compound  symmetry  case  functional  theoretical band gap [eV]  measured
barium zirconium oxide  I4/mcm  (001) in-plane biaxial strain of -3%  DSH  6.12  unstrained BaZrO3 (perovskite, Pm-3m): band gap 5.0 eV (powder, optical spectroscopy)
Ag2Cu3Pt  P-6m2  -  HSE06  0.00  -
MgZn2O3  Immm  -  HSE06  2.02  MgZn2O3 (alloy, P63mc): band gap 3.99 eV (film, optical transmission)
Hf2SSe2Te  P3m1  -  r2SCAN+rVV10  0.00  -